formula, space group, case, measured, theory, remark, result
rock-salt SrTe, "Fm-3m, No. 225", under biaxial strain of +1.2% in the (111) plane, -, PBEsol on HSE06 bands with spin–orbit coupling, -, "directionally averaged electron mobility at 300 K 67.10 cm²/(V s); electron mobility μn (avg. in strained plane, T = 300 K) 66.97 cm²/(V s); 300 K electron mobility, perpendicular to the plane of strain 67.35 cm²/(V s); p-type carrier mobility at 300 K (orientational average) 56.55 cm²/(V s); average hole mobility in the strained plane at 300 K 49.49 cm²/(V s); 300 K hole mobility in the direction normal to the strained plane 70.66 cm²/(V s)"
zinc-blende BeSe, F-43m, -2.25% biaxial strain in the (001) plane, -, PBEsol on HSE06 bands with spin–orbit coupling, -, "directionally averaged electron mobility at 300 K 720.1 cm²/(V s); electron mobility μn (avg. in strained plane, T = 300 K) 617.1 cm²/(V s); 300 K electron mobility, perpendicular to the plane of strain 926.1 cm²/(V s); p-type carrier mobility at 300 K (orientational average) 527.7 cm²/(V s); average hole mobility in the strained plane at 300 K 559.6 cm²/(V s); 300 K hole mobility in the direction normal to the strained plane 463.9 cm²/(V s)"
α-GaN, -, under biaxial strain of -1.6% in the (11-20) plane, "unstrained GaN (P63mc): hole mobility 10 cm²/(V s); unstrained GaN (wurtzite, P63mc): electron mobility 1200 cm²/(V s) (bulk)", PBEsol on HSE06 bands with spin–orbit coupling, -, "directionally averaged electron mobility at 300 K 1419 cm²/(V s); electron mobility μn (avg. in strained plane, T = 300 K) 1352 cm²/(V s); 300 K electron mobility, perpendicular to the plane of strain 1554 cm²/(V s); p-type carrier mobility at 300 K (orientational average) 88.68 cm²/(V s); average hole mobility in the strained plane at 300 K 103.3 cm²/(V s); 300 K hole mobility in the direction normal to the strained plane 59.50 cm²/(V s)"
cubic GaP, -, -, "electron mobility 250 cm²/(V s) (300 K, handbook's upper value for pure samples), hole mobility 150 cm²/(V s) (zincblende, 300 K)", PBEsol on HSE06 bands with spin–orbit coupling, -, "directionally averaged electron mobility at 300 K 278.5 cm²/(V s); electron mobility μn (avg. in strained plane, T = 300 K) 278.5 cm²/(V s); 300 K electron mobility, perpendicular to the plane of strain 278.5 cm²/(V s); p-type carrier mobility at 300 K (orientational average) 235.4 cm²/(V s); average hole mobility in the strained plane at 300 K 235.4 cm²/(V s); 300 K hole mobility in the direction normal to the strained plane 235.4 cm²/(V s)"
zinc-blende InP, F-43m, +2.4% uniaxial strain along [110], "unstrained InP (F-43m): electron mobility 4600 cm²/(V s) (295 K), hole mobility 150 cm²/(V s) (low-field)", PBEsol on HSE06 bands with spin–orbit coupling, -, "directionally averaged electron mobility at 300 K 3826 cm²/(V s); electron mobility along the stress direction at 300 K 3888 cm²/(V s); μn (⊥ stress, avg., 300 K) 3796 cm²/(V s); p-type carrier mobility at 300 K (orientational average) 229.6 cm²/(V s); μh along the stress axis at 300 K 159.6 cm²/(V s); μp (⊥ stress, avg., 300 K) 264.6 cm²/(V s)"
alpha-AlH3, -, at 20 gigapascals, -, PBEsol on HSE06 bands with spin–orbit coupling, -, "directionally averaged electron mobility at 300 K 383.0 cm²/(V s); basal-plane electron mobility at 300 K 177.4 cm²/(V s); electron mobility along the c axis at 300 K 794.2 cm²/(V s); p-type carrier mobility at 300 K (orientational average) 233.3 cm²/(V s); hole drift mobility μp (⊥ c, T = 300 K) 242.2 cm²/(V s); hole mobility along the c axis at 300 K 215.5 cm²/(V s)"
antifluorite Li2Te, -, +2.4% [111] uniaxial strain, -, PBEsol on HSE06 bands with spin–orbit coupling, -, "directionally averaged electron mobility at 300 K 114.3 cm²/(V s); electron mobility along the stress direction at 300 K 112.3 cm²/(V s); μn (⊥ stress, avg., 300 K) 115.2 cm²/(V s); p-type carrier mobility at 300 K (orientational average) 54.14 cm²/(V s); μh along the stress axis at 300 K 25.59 cm²/(V s); μp (⊥ stress, avg., 300 K) 68.42 cm²/(V s)"
InAlP2, P-4m2, +1.6% biaxial strain in the (100) plane, "Al0.5In0.5P (alloy, F-43m): electron mobility 400 cm²/(V s) (1e+17 carriers per cm³, 300 K, n-type, Se-doped)", PBEsol on HSE06 bands with spin–orbit coupling, -, "directionally averaged electron mobility at 300 K 271.6 cm²/(V s); electron mobility μn (avg. in strained plane, T = 300 K) 294.9 cm²/(V s); 300 K electron mobility, perpendicular to the plane of strain 225.2 cm²/(V s); p-type carrier mobility at 300 K (orientational average) 228.6 cm²/(V s); average hole mobility in the strained plane at 300 K 103.9 cm²/(V s); 300 K hole mobility in the direction normal to the strained plane 477.9 cm²/(V s)"
cubic ZnS, -, under biaxial strain of -1% in the (001) plane, "unstrained ZnS (cubic, F-43m): hole mobility 0.001 m²/(V s) (298 K); unstrained ZnS (sphalerite, F-43m): electron mobility 180 cm²/(V s) (298 K)", PBEsol on HSE06 bands with spin–orbit coupling, -, "directionally averaged electron mobility at 300 K 465.7 cm²/(V s); electron mobility μn (avg. in strained plane, T = 300 K) 465.6 cm²/(V s); 300 K electron mobility, perpendicular to the plane of strain 465.8 cm²/(V s); p-type carrier mobility at 300 K (orientational average) 56.21 cm²/(V s); average hole mobility in the strained plane at 300 K 57.92 cm²/(V s); 300 K hole mobility in the direction normal to the strained plane 52.78 cm²/(V s)"
MgO, Fm-3m, +2.25% shear strain between [001] and [110], "unstrained MgO (rocksalt, Fm-3m): electron mobility 10 cm²/(V s) (300 K, Hall mobility)", PBEsol on HSE06 bands with spin–orbit coupling, -, directionally averaged electron mobility at 300 K 294.9 cm²/(V s)
B2NP, P3m1, +0.8% uniaxial strain along [1-100], -, PBEsol on HSE06 bands with spin–orbit coupling, doubtful, "directionally averaged electron mobility at 300 K 435.7 cm²/(V s); electron mobility along the stress direction at 300 K 316.6 cm²/(V s); μn (⊥ stress, avg., 300 K) 495.3 cm²/(V s); p-type carrier mobility at 300 K (orientational average) 531.6 cm²/(V s); μh along the stress axis at 300 K 406.1 cm²/(V s); μp (⊥ stress, avg., 300 K) 594.4 cm²/(V s)"
cristobalite-type BPO4, I-4, at 16 GPa, -, PBEsol on HSE06 bands with spin–orbit coupling, -, directionally averaged electron mobility at 300 K 159.9 cm²/(V s); basal-plane electron mobility at 300 K 159.7 cm²/(V s)
rhombohedral ordered Ge0.5Si0.5C, "R3m, No. 160", -, -, PBEsol on HSE06 bands with spin–orbit coupling, doubtful, "directionally averaged electron mobility at 300 K 808.9 cm²/(V s); basal-plane electron mobility at 300 K 711.8 cm²/(V s); electron mobility along the c axis at 300 K 1003 cm²/(V s); electron mobility μn (avg. in strained plane, T = 300 K) 711.8 cm²/(V s); 300 K electron mobility, perpendicular to the plane of strain 1003 cm²/(V s); p-type carrier mobility at 300 K (orientational average) 316.4 cm²/(V s)"
zinc-blende AlP, F-43m, -2% biaxial strain in the (001) plane, "unstrained AlP (zincblende, F-43m): electron mobility 80 cm²/(V s) (300 K, high purity)", PBEsol on HSE06 bands with spin–orbit coupling, -, "directionally averaged electron mobility at 300 K 606.3 cm²/(V s); electron mobility μn (avg. in strained plane, T = 300 K) 529.6 cm²/(V s); 300 K electron mobility, perpendicular to the plane of strain 759.7 cm²/(V s); p-type carrier mobility at 300 K (orientational average) 161.1 cm²/(V s); average hole mobility in the strained plane at 300 K 169.9 cm²/(V s); 300 K hole mobility in the direction normal to the strained plane 143.3 cm²/(V s)"
rhombohedral ordered Mg0.5Zn0.5O, "R-3m, No. 166", -, -, PBEsol on HSE06 bands with spin–orbit coupling, -, "directionally averaged electron mobility at 300 K 231.3 cm²/(V s); basal-plane electron mobility at 300 K 220.0 cm²/(V s); electron mobility along the c axis at 300 K 253.9 cm²/(V s); electron mobility μn (avg. in strained plane, T = 300 K) 220.0 cm²/(V s); 300 K electron mobility, perpendicular to the plane of strain 253.9 cm²/(V s)"
wurtzite InN, -, under biaxial strain of +1.2% in the (0001) plane, "InN (wurtzite, P63mc): electron mobility 3200 cm²/(V s) (298 K, low doping); unstrained InN (wurtzite, P63mc): hole mobility 30 cm²/(V s) (300 K)", PBEsol on HSE06 bands with spin–orbit coupling, -, "directionally averaged electron mobility at 300 K 5063 cm²/(V s); electron mobility μn (avg. in strained plane, T = 300 K) 5484 cm²/(V s); 300 K electron mobility, perpendicular to the plane of strain 4221 cm²/(V s); p-type carrier mobility at 300 K (orientational average) 53.81 cm²/(V s); 300 K hole mobility in the direction normal to the strained plane 69.52 cm²/(V s)"
antifluorite Rb2Se, Fm-3m, at 2 GPa, -, PBEsol on HSE06 bands with spin–orbit coupling, -, directionally averaged electron mobility at 300 K 72.70 cm²/(V s)
trigonal AlBP2, "P3m1, No. 156", +1.5% [1-100] uniaxial strain, -, PBEsol on HSE06 bands with spin–orbit coupling, -, "directionally averaged electron mobility at 300 K 661.9 cm²/(V s); electron mobility along the stress direction at 300 K 728.4 cm²/(V s); μn (⊥ stress, avg., 300 K) 628.7 cm²/(V s); p-type carrier mobility at 300 K (orientational average) 374.2 cm²/(V s); μh along the stress axis at 300 K 217.0 cm²/(V s); μp (⊥ stress, avg., 300 K) 452.9 cm²/(V s)"
rhombohedral ordered Sc0.5In0.5N, "R-3m, No. 166", -, -, PBEsol on HSE06 bands with spin–orbit coupling, doubtful, "directionally averaged electron mobility at 300 K 110.2 cm²/(V s); basal-plane electron mobility at 300 K 106.9 cm²/(V s); electron mobility along the c axis at 300 K 116.9 cm²/(V s); p-type carrier mobility at 300 K (orientational average) 148.6 cm²/(V s); hole drift mobility μp (⊥ c, T = 300 K) 183.5 cm²/(V s); hole mobility along the c axis at 300 K 79.00 cm²/(V s)"
YScGaN3, P3m1, -, -, PBEsol on HSE06 bands with spin–orbit coupling, -, "directionally averaged electron mobility at 300 K 305.0 cm²/(V s); basal-plane electron mobility at 300 K 305.2 cm²/(V s); electron mobility along the c axis at 300 K 304.5 cm²/(V s); electron mobility μn (avg. in strained plane, T = 300 K) 305.2 cm²/(V s); 300 K electron mobility, perpendicular to the plane of strain 304.5 cm²/(V s); p-type carrier mobility at 300 K (orientational average) 149.6 cm²/(V s)"
rhombohedral B2PSb, "R3m, No. 160", +3% [0001] uniaxial strain, -, PBEsol on HSE06 bands with spin–orbit coupling, -, "directionally averaged electron mobility at 300 K 397.2 cm²/(V s); electron mobility along the stress direction at 300 K 561.2 cm²/(V s); μn (⊥ stress, avg., 300 K) 315.3 cm²/(V s)"
brucite-type H2CdO2, -, -, -, PBEsol on HSE06 bands with spin–orbit coupling, -, "directionally averaged electron mobility at 300 K 113.4 cm²/(V s); basal-plane electron mobility at 300 K 128.7 cm²/(V s); electron mobility along the c axis at 300 K 82.67 cm²/(V s); electron mobility μn (avg. in strained plane, T = 300 K) 128.7 cm²/(V s); 300 K electron mobility, perpendicular to the plane of strain 82.67 cm²/(V s)"
wurtzite AlN, "P6_3mc, No. 186", under biaxial strain of -0.5% in the (0001) plane, "unstrained AlN (P63mc): electron mobility 426 cm²/(V s); unstrained AlN (wurtzite, P63mc): hole mobility 14 cm²/(V s) (300 K, intrinsic)", PBEsol on HSE06 bands with spin–orbit coupling, -, "directionally averaged electron mobility at 300 K 817.3 cm²/(V s); electron mobility μn (avg. in strained plane, T = 300 K) 929.3 cm²/(V s); 300 K electron mobility, perpendicular to the plane of strain 593.2 cm²/(V s); p-type carrier mobility at 300 K (orientational average) 61.91 cm²/(V s); average hole mobility in the strained plane at 300 K 23.50 cm²/(V s); 300 K hole mobility in the direction normal to the strained plane 138.7 cm²/(V s)"
cubic ZnSe, -, -2% [111] uniaxial strain, "ZnSe (F-43m): hole mobility 28 cm²/(V s) (300 K, undoped); unstrained ZnSe (F-43m): electron mobility 0.053 m²/(V s) (300 K)", PBEsol on HSE06 bands with spin–orbit coupling, -, "directionally averaged electron mobility at 300 K 803.2 cm²/(V s); electron mobility along the stress direction at 300 K 783.1 cm²/(V s); μn (⊥ stress, avg., 300 K) 813.3 cm²/(V s); p-type carrier mobility at 300 K (orientational average) 110.1 cm²/(V s); μh along the stress axis at 300 K 200.0 cm²/(V s); μp (⊥ stress, avg., 300 K) 65.15 cm²/(V s)"
3R-AgInO2, -, under biaxial strain of +3% in the (0001) plane, "AgInO2 (delafossite, R-3m): electron mobility 1.4 cm²/(V s) (film, 3.3e+20 carriers per cm³, 298 K, Hall mobility, n-type, Sn doped)", PBEsol on HSE06 bands with spin–orbit coupling, -, "directionally averaged electron mobility at 300 K 285.6 cm²/(V s); electron mobility μn (avg. in strained plane, T = 300 K) 267.5 cm²/(V s); 300 K electron mobility, perpendicular to the plane of strain 321.7 cm²/(V s); p-type carrier mobility at 300 K (orientational average) 10.20 cm²/(V s); average hole mobility in the strained plane at 300 K 11.97 cm²/(V s); 300 K hole mobility in the direction normal to the strained plane 6.651 cm²/(V s)"
zinc-blende ZnO, -, under biaxial strain of +1% in the (111) plane, "unstrained ZnO (wurtzite, P63mc): electron mobility 200 cm²/(V s) (bulk)", PBEsol on HSE06 bands with spin–orbit coupling, -, "directionally averaged electron mobility at 300 K 328.4 cm²/(V s); electron mobility μn (avg. in strained plane, T = 300 K) 334.2 cm²/(V s); 300 K electron mobility, perpendicular to the plane of strain 317.0 cm²/(V s)"
rhombohedral LiScS2, "R-3m, No. 166", +0.75% [1-100] uniaxial strain, -, PBEsol on HSE06 bands with spin–orbit coupling, -, "directionally averaged electron mobility at 300 K 69.92 cm²/(V s); electron mobility along the stress direction at 300 K 70.98 cm²/(V s); μn (⊥ stress, avg., 300 K) 69.38 cm²/(V s); p-type carrier mobility at 300 K (orientational average) 33.61 cm²/(V s); μh along the stress axis at 300 K 27.02 cm²/(V s); μp (⊥ stress, avg., 300 K) 36.91 cm²/(V s)"
tetragonal MgH2, -, -, -, PBEsol on HSE06 bands with spin–orbit coupling, -, directionally averaged electron mobility at 300 K 170.1 cm²/(V s); basal-plane electron mobility at 300 K 162.6 cm²/(V s); electron mobility along the c axis at 300 K 185.2 cm²/(V s)
zinc-blende GaSb, "F-43m, No. 216", -, "electron mobility 0.5 m²/(V s) (300 K, pure), hole mobility 850 cm²/(V s) (cubic, 300 K)", PBEsol on HSE06 bands with spin–orbit coupling, -, directionally averaged electron mobility at 300 K 36400 cm²/(V s); p-type carrier mobility at 300 K (orientational average) 918.9 cm²/(V s)
trigonal MgGeN2, "P3m1, No. 156", under biaxial strain of +1.5% in the (0001) plane, -, PBEsol on HSE06 bands with spin–orbit coupling, -, "directionally averaged electron mobility at 300 K 511.4 cm²/(V s); 300 K electron mobility, perpendicular to the plane of strain 410.0 cm²/(V s)"
zinc-blende BN, -, under biaxial strain of +1% in the (111) plane, "BN (cubic, F-43m): hole mobility 500 cm²/(V s) (300 K, p-type, acceptor concentration 5e18 cm-3); BN (zincblende, F-43m): electron mobility 200 cm²/(V s) (n-type, highest achieved, donor density 6e16 cm-3)", PBEsol on HSE06 bands with spin–orbit coupling, -, "directionally averaged electron mobility at 300 K 985.1 cm²/(V s); electron mobility μn (avg. in strained plane, T = 300 K) 961.5 cm²/(V s); 300 K electron mobility, perpendicular to the plane of strain 1032 cm²/(V s); p-type carrier mobility at 300 K (orientational average) 354.1 cm²/(V s); average hole mobility in the strained plane at 300 K 220.2 cm²/(V s); 300 K hole mobility in the direction normal to the strained plane 621.8 cm²/(V s)"
AlBN2, Cm, +0.5% biaxial strain in the (001) plane, -, PBEsol on HSE06 bands with spin–orbit coupling, -, "directionally averaged electron mobility at 300 K 147.3 cm²/(V s); electron mobility μn (avg. in strained plane, T = 300 K) 171.6 cm²/(V s); 300 K electron mobility, perpendicular to the plane of strain 98.59 cm²/(V s)"